{"compound": "Pb4SnS5", "space_group": "C2/m", "system": "neutral point defect V_S (site 3 of 3), 30 atoms/cell", "experiment": "undoped Pb0.8Sn0.2S (alloy, Pnma): band gap 1.22 eV (295 K, diffuse reflectance)", "method": "HISS", "calculated widest DOS gap near the Fermi level EF [eV]": 0.457, "calculated HOMO-LUMO energy gap ΔEHL [eV]": 0.457}
{"compound": "Ga7Te10", "space_group": "R32", "system": "point defect In_Ga (site 1 of 3), site fraction 1/14", "method": "DFT (PBEsol)", "calculated widest DOS gap near the Fermi level EF [eV]": 0.817, "calculated HOMO-LUMO energy gap ΔEHL [eV]": 0.817}
{"compound": "YAgS2", "space_group": "C2/m", "system": "neutral Ag vacancy, 32-atom cell", "method": "HSE06 hybrid DFT", "calculated widest DOS gap near the Fermi level EF [eV]": 3.028, "calculated HOMO-LUMO energy gap ΔEHL [eV]": 0.000}
{"compound": "MgZrNb2O8", "space_group": "C2", "method": "HSE06 hybrid DFT", "calculated widest DOS gap near the Fermi level EF [eV]": 4.853, "calculated HOMO-LUMO energy gap ΔEHL [eV]": 4.853}
{"compound": "Ga4AlP4As", "space_group": "I-4m2", "system": "neutral point defect Al_P (next to 2 Al and 2 Ga), 50 atoms/cell", "method": "HISS", "remark": "doubtful", "calculated widest DOS gap near the Fermi level EF [eV]": 0.747}
{"compound": "LaOH", "space_group": "F-43m", "system": "neutral point defect Li_i, 24 atoms/cell", "method": "HSE06 hybrid DFT", "calculated widest DOS gap near the Fermi level EF [eV]": 3.675, "calculated HOMO-LUMO energy gap ΔEHL [eV]": 0.000, "maximum spin magnetic moment on a single atom [μB]": 0.200}
{"compound": "CsRbAuP", "space_group": "P21/m", "method": "HSE06 hybrid DFT", "calculated widest DOS gap near the Fermi level EF [eV]": 1.392, "calculated HOMO-LUMO energy gap ΔEHL [eV]": 1.392}
{"compound": "In3Ga2P5", "space_group": "Cm", "method": "r2SCAN meta-GGA", "calculated widest DOS gap near the Fermi level EF [eV]": 1.361, "calculated HOMO-LUMO energy gap ΔEHL [eV]": 1.361}
{"compound": "ilmenite MgTiO3", "system": "point defect Ba_Mg, site fraction 1/14", "experiment": "undoped MgTiO3 (geikielite, R-3): band gap 3.7 eV", "method": "r2SCAN meta-GGA", "calculated widest DOS gap near the Fermi level EF [eV]": 3.735, "calculated HOMO-LUMO energy gap ΔEHL [eV]": 3.735}
{"compound": "Li2CaHfF8", "space_group": "I-4", "system": "neutral point defect Hf_i, 24 atoms/cell", "method": "DD-r²SCANH", "calculated widest DOS gap near the Fermi level EF [eV]": 5.653, "calculated HOMO-LUMO energy gap ΔEHL [eV]": 4.268, "net μ_spin per cell [μB]": 2, "maximum spin magnetic moment on a single atom [μB]": 0.263}
{"compound": "Ga2Al5P5As2", "space_group": "Cm", "method": "HSE06 hybrid DFT", "calculated widest DOS gap near the Fermi level EF [eV]": 2.039, "calculated HOMO-LUMO energy gap ΔEHL [eV]": 2.039}
{"compound": "gamma-Ni2SiO4", "system": "point defect Ti_Si, site fraction 1/4", "method": "DD-r²SCANH", "calculated widest DOS gap near the Fermi level EF [eV]": 4.588, "calculated HOMO-LUMO energy gap ΔEHL [eV]": 4.588, "net μ_spin per cell [μB]": 16, "maximum spin magnetic moment on a single atom [μB]": 1.725}
{"compound": "AgZn2InTe4", "space_group": "I-42m", "method": "DFT-LDA", "calculated widest DOS gap near the Fermi level EF [eV]": 0.439, "calculated HOMO-LUMO energy gap ΔEHL [eV]": 0.439}
{"compound": "W3MoS7Te", "space_group": "P3m1", "method": "revPBE0", "calculated widest DOS gap near the Fermi level EF [eV]": 1.098, "calculated HOMO-LUMO energy gap ΔEHL [eV]": 1.098}
{"compound": "cubic CaSiO3 perovskite", "space_group": "Pm-3m", "method": "evGW0@r²SCAN", "calculated widest DOS gap near the Fermi level EF [eV]": 6.796, "calculated HOMO-LUMO energy gap ΔEHL [eV]": 6.796}
{"compound": "SnSb2Te4", "space_group": "R-3m", "method": "HLE16", "calculated widest DOS gap near the Fermi level EF [eV]": 0.639, "calculated HOMO-LUMO energy gap ΔEHL [eV]": 0.639}